Computed values

* MnAs4 (manganese arsenide) [P-1, no. 2]: PET-OMat-S (machine-learned potential) formation enthalpy -0.1 eV/atom
* SrPbAsI [Pmm2]: PBE+D3(BJ) (remark: without LO-TO splitting) top zone-centre optical mode 178 cm⁻¹
* CdCl2 (cadmium dichloride) [R-3m, no. 166], applied [1-100]–[0001] shear of +4.5%: rev-vdW-DF2 lowest q = 0 optical phonon frequency ν_opt (minus sign if imaginary) 124.1 cm⁻¹
* ordered Ta0.5Nb0.5 [R-3m, no. 166]: GGA-PBEsol (remark: doubtful: it includes the strain energy of another functional's geometry) formation enthalpy 0.3 eV/atom
* pyrolusite (manganese(IV) oxide): GGA-PBEsol lattice parameter along the a axis 4.389 Å, unit cell dimension c 2.846 Å, density 5.267 g cm⁻³, average nearest-neighbour interatomic distance 1.874 Å, minimum first-shell distance around Mn 1.874 Å, longest Mn bond length in the first coordination shell 1.884 Å [observed: a = 4.39, c = 2.87 Å (pyrolusite (β, rutile type)), density = 5.118 g/cm³ (pyrolusite (β), 298 K)]
* MgHg2N2 (magnesium mercury nitride) [P-3m1, no. 164]: PET-OMAD-S (machine-learned potential) formation enthalpy 0.5 eV/atom
* ordered Ga0.5In1.5O3 [Pm, no. 6], ε = +3% along [100], all other strain components zero: GGA-PBEsol average nearest-neighbour interatomic distance 2.052 Å, minimum first-shell distance around O 1.885 Å, longest O bond length in the first coordination shell 2.356 Å
* 2H-CuInO2 [P63/mmc]: r²SCAN c33 349.7 GPa, c44 18.81 GPa, ν_H 0.371, longitudinal sound velocity v_l (polycrystalline) 5.502 km/s, polycrystalline transverse sound velocity 2.490 km/s, Debye temperature Θ_D from the average sound velocity 349.6 K
* ordered Hg0.5Zn0.5Se [R3m, no. 160], +2% isotropic strain within the (0001) plane: GGA-PBEsol out-of-plane strain normal to (0001) -1.569 %
* B1 aluminium nitride: GGA-PBE atomic volume 8 Å3/atom [observed: AlN (P63mc): volume = 10.43 Å³/atom (diffraction)]
* Ba2ZrRuO6 (barium zirconium ruthenium oxide) [C2/m, no. 12], lattice parameters set to Sr2ZrRuO6 values: WC electronic density of states near the Fermi level (within about 0.2 eV) 0.255 states/eV per atom, spin polarization near E_F -88.88 %, highest spin moment of any atom 1.309 μ_B
* MgZn2Se3 (magnesium zinc selenide) [P3m1, no. 156], under 2 GPa: vdW-DF-cx atomic volume 24 Å3/atom
* InAlO3 (indium aluminum oxide) [R32, no. 155], +2.25% strain applied along the [0001] axis: GW (G₀W₀@PBE) theoretical band gap E_g 4.2 eV
* Hf2GeSiTe8 [Pmmm]: GGA-PBEsol formation enthalpy -0.2 eV/atom
* K2AgSbS4 [Fddd]: revPBE theoretical E_g (direct) 1.782 eV
* intermetallic Ni3Sn [R-3m, no. 166], lattice parameters set to Ni3Fe values: GGA-PBE electronic density of states near the Fermi level (within about 0.2 eV) 1.259 states/eV per atom, mean Fermi velocity ⟨v_F⟩ 2.288 10⁵ m/s, spin polarization near E_F -46.03 %, highest spin moment of any atom 0.456 μ_B